{"formula": "monoclinic LuAlBr4Cl2", "sg": "C2", "xc": "HSE06+D3", "density [g/cm³]": 4.129, "mean distance to the nearest neighbour [Å]": 2.455, "lattice constant a [Å]": 6.569, "lattice constant b [Å]": 11.49, "lattice constant c [Å]": 6.630, "β of the conventional cell [°]": 107.8}
{"formula": "monoclinic Cd4Zn2SeS3Te2", "sg": "C2", "xc": "DFT-HSE06", "density [g/cm³]": 5.160, "mean distance to the nearest neighbour [Å]": 2.535, "lattice constant a [Å]": 6.003, "lattice constant b [Å]": 18.05, "lattice constant c [Å]": 6.003, "β of the conventional cell [°]": 90.86}
{"formula": "hexagonal PtZn2Si", "sg": "P6_3/mmc", "xc": "DFT-r2SCAN", "density [g/cm³]": 9.777, "mean distance to the nearest neighbour [Å]": 2.516, "lattice constant a [Å]": 4.166, "lattice constant c [Å]": 7.999, "mean distance from the Si site to its 3 nearest neighbours [Å]": 2.405}
{"formula": "trigonal SrMgAg2Si2", "sg": "P-3m1", "xc": "DFT-r2SCAN", "density [g/cm³]": 5.114, "mean distance to the nearest neighbour [Å]": 2.730, "lattice constant a [Å]": 4.396, "lattice constant c [Å]": 7.446, "mean distance from the Ag site to its 7 nearest neighbours [Å]": 2.737}
{"formula": "Pb3HgSe2Te2", "sg": "P3m1", "xc": "DFT-r2SCAN", "density [g/cm³]": 6.396, "mean distance to the nearest neighbour [Å]": 2.907, "lattice constant a [Å]": 4.578, "lattice constant c [Å]": 17.67, "mean distance from the Pb site to its 4 nearest neighbours [Å]": 3.054}
{"formula": "elpasolite (NaK2AlF6)", "xc": "DFT-r2SCAN", "density [g/cm³]": 3.044, "mean distance to the nearest neighbour [Å]": 2.065, "lattice constant a [Å]": 8.084, "mean distance from the K site to its 3 nearest neighbours [Å]": 2.866, "experiment": "density = 2.99 g/cm³ (elpasolite, measured specific gravity), a = 8.118 Å (295 K, powder X-ray diffraction)"}
{"formula": "rhombohedral BaSr2Sc4O9", "sg": "R-3m", "xc": "DFT-HSE06", "density [g/cm³]": 4.723, "mean distance to the nearest neighbour [Å]": 2.161, "lattice constant a [Å]": 5.716, "lattice constant c [Å]": 23.72, "mean distance from Ba to its 9 nearest neighbours [Å]": 2.943, "mean distance from Sr to its 9 nearest neighbours [Å]": 2.804}
{"formula": "monoclinic BaCa3Zn4Ge4", "sg": "C2/m", "xc": "DFT-r2SCAN", "density [g/cm³]": 4.832, "mean distance to the nearest neighbour [Å]": 2.730, "lattice constant a [Å]": 18.87, "lattice constant b [Å]": 4.303, "lattice constant c [Å]": 7.454, "β of the conventional cell [°]": 113.2}
{"formula": "InGa2Sb2As", "sg": "Imm2", "xc": "DFT-r2SCAN", "density [g/cm³]": 5.534, "mean distance to the nearest neighbour [Å]": 2.558, "lattice constant a [Å]": 4.333, "lattice constant b [Å]": 12.93, "lattice constant c [Å]": 6.135, "mean distance from the Sb site to its 4 nearest neighbours [Å]": 2.699}
{"formula": "Sr3In4", "sg": "Immm", "xc": "DFT-r2SCAN", "density [g/cm³]": 5.105, "mean distance to the nearest neighbour [Å]": 3.163, "lattice constant a [Å]": 4.417, "lattice constant b [Å]": 4.924, "lattice constant c [Å]": 21.60, "mean distance from the In site to its first shell of neighbours [Å]": 2.937}
{"formula": "Ba2Ra4As3I3", "sg": "P-1", "xc": "DFT-HSE06", "density [g/cm³]": 5.511, "mean distance to the nearest neighbour [Å]": 3.424, "lattice constant a [Å]": 8.537, "lattice constant b [Å]": 8.538, "lattice constant c [Å]": 8.978, "mean distance from Ra to its 3 nearest neighbours [Å]": 3.353}
{"formula": "orthorhombic SrIn2", "sg": "Imma", "xc": "DFT-r2SCAN", "density [g/cm³]": 5.874, "mean distance to the nearest neighbour [Å]": 3.120, "lattice constant a [Å]": 5.084, "lattice constant b [Å]": 8.174, "lattice constant c [Å]": 8.633, "mean distance from the In site to its 4 nearest neighbours [Å]": 2.998}
{"formula": "orthorhombic Y2Ru4Ge2AsP", "sg": "Amm2", "xc": "DFT-r2SCAN", "density [g/cm³]": 8.116, "mean distance to the nearest neighbour [Å]": 2.517, "lattice constant a [Å]": 5.898, "lattice constant b [Å]": 5.891, "lattice constant c [Å]": 9.814, "mean distance from P to its 5 nearest neighbours [Å]": 2.354}
{"formula": "NbTi2Ru", "sg": "P4/mmm", "xc": "DFT-r2SCAN", "density [g/cm³]": 7.540, "mean distance to the nearest neighbour [Å]": 2.702, "lattice constant a [Å]": 3.075, "lattice constant c [Å]": 6.748, "mean distance from the Nb site to its 12 nearest neighbours [Å]": 2.933}
{"formula": "tetragonal Cs3RbMg4Bi4", "sg": "I4mm", "xc": "DFT-HSE06", "density [g/cm³]": 5.127, "mean distance to the nearest neighbour [Å]": 3.288, "lattice constant a [Å]": 7.098, "lattice constant c [Å]": 18.23, "mean distance from Cs to its 13 nearest neighbours [Å]": 4.154, "mean distance from Rb to its 13 nearest neighbours [Å]": 4.124}
{"formula": "cubic NaAu3HfTe4", "sg": "P-43m", "xc": "DFT-r2SCAN", "density [g/cm³]": 7.730, "mean distance to the nearest neighbour [Å]": 2.775, "lattice constant a [Å]": 6.541, "mean distance from the Hf site to its 4 nearest neighbours [Å]": 2.729}
{"formula": "tetragonal PbCaF4", "sg": "P4/mmm", "xc": "DFT-r2SCAN", "density [g/cm³]": 5.827, "mean distance to the nearest neighbour [Å]": 2.423, "lattice constant a [Å]": 3.993, "lattice constant c [Å]": 5.777, "mean distance from the Pb site to its 8 nearest neighbours [Å]": 2.530}
{"formula": "SnGeS4", "sg": "P-42c", "xc": "DFT-PBEsol", "density [g/cm³]": 3.572, "mean distance to the nearest neighbour [Å]": 2.261, "lattice constant c [Å]": 9.374, "mean distance from the S site to its 2 nearest neighbours [Å]": 2.327}
{"formula": "orthorhombic NbMo2Al9", "sg": "Fmmm", "xc": "DFT-r2SCAN", "density [g/cm³]": 4.809, "mean distance to the nearest neighbour [Å]": 2.664, "lattice constant a [Å]": 5.370, "lattice constant b [Å]": 8.404, "lattice constant c [Å]": 16.15, "mean distance from Nb to its 12 nearest neighbours [Å]": 2.797}
{"formula": "orthorhombic Pt4SiGe", "sg": "Imma", "xc": "DFT-PBEsol", "density [g/cm³]": 16.01, "mean distance to the nearest neighbour [Å]": 2.372, "lattice constant a [Å]": 5.380, "lattice constant b [Å]": 5.387, "lattice constant c [Å]": 12.61, "mean distance from the Pt site to its first shell of neighbours [Å]": 2.709}
{"formula": "AuInTe2", "sg": "I-42d", "xc": "DFT-r2SCAN", "density [g/cm³]": 7.056, "mean distance to the nearest neighbour [Å]": 2.765, "lattice constant a [Å]": 6.440, "lattice constant c [Å]": 12.87, "mean distance from the In site to its 4 nearest neighbours [Å]": 2.835}
{"formula": "cubic ScCuZn2", "sg": "Fm-3m", "xc": "DFT-r2SCAN", "density [g/cm³]": 6.674, "mean distance to the nearest neighbour [Å]": 2.684, "lattice constant a [Å]": 6.198, "mean distance from the Cu site to its 12 nearest neighbours [Å]": 2.822}
{"formula": "cubic CaLiYIn", "sg": "F-43m", "xc": "DFT-r2SCAN", "density [g/cm³]": 3.846, "mean distance to the nearest neighbour [Å]": 3.276, "lattice constant a [Å]": 7.565, "mean distance from the Y site to its 8 nearest neighbours [Å]": 3.276}
{"formula": "hexagonal Ba2Ag6AlGa3", "sg": "P-6m2", "xc": "DFT-PBEsol", "density [g/cm³]": 7.569, "mean distance to the nearest neighbour [Å]": 2.820, "lattice constant a [Å]": 5.897, "lattice constant c [Å]": 8.435, "mean distance from the Ba site to its 18 nearest neighbours [Å]": 3.552}